Calculated properties

r2SCAN+rVV10 gives FeGa [Cmcm] (remark: not the ground state) an average volume per atom of 13 Å³/atom. In the lab, FeGa (R-3m) shows a volume of 13.33 Å³/atom (diffraction). DFT-r2SCAN predicts that Cd2SnPbGe2P2As2 [P1] (+0.8% biaxial strain parallel to (100)) has an average volume per atom of 25 Å³/atom. r2SCAN+D3(BJ) gives SnNb2O6 [C2/c] (-3.6% uniaxial strain along [100]) an average volume per atom of 13 Å³/atom. Measurements on unstrained SnNb2O6 (C2/c) find a volume of 12.87 Å³/atom (diffraction). WC predicts that PdCu4As [F-43m] has an average volume per atom of 13 Å³/atom. PET-MAD-S 1.6 (machine-learned potential) gives LuCu4In [F-43m] (+3.6% biaxial strain parallel to (001)) an average volume per atom of 15 Å³/atom. DFT-r2SCAN gives RuIn3 [P42/mnm] (+1.6% uniaxial strain along [110]) an average volume per atom of 23 Å³/atom. BEEF-vdW gives CaCu2Te2 [P-3m1] an average volume per atom of 25 Å³/atom. HISS gives Fe6Al3VSi2 [Cmmm] an average volume per atom of 11 Å³/atom. DFT-HSE06 gives In3AlAs4 [R3m] an average volume per atom of 27 Å³/atom. rev-vdW-DF2 gives Y4AgAl3 [Pmmm] an average volume per atom of 23 Å³/atom. r2SCAN+D3(BJ) predicts that SiGeCl4 [Pmn21] (+2% biaxial strain in the (100) plane) has an average volume per atom of 30 Å³/atom. DFT-r2SCAN gives W2Si [P-3m1] an average volume per atom of 15 Å³/atom.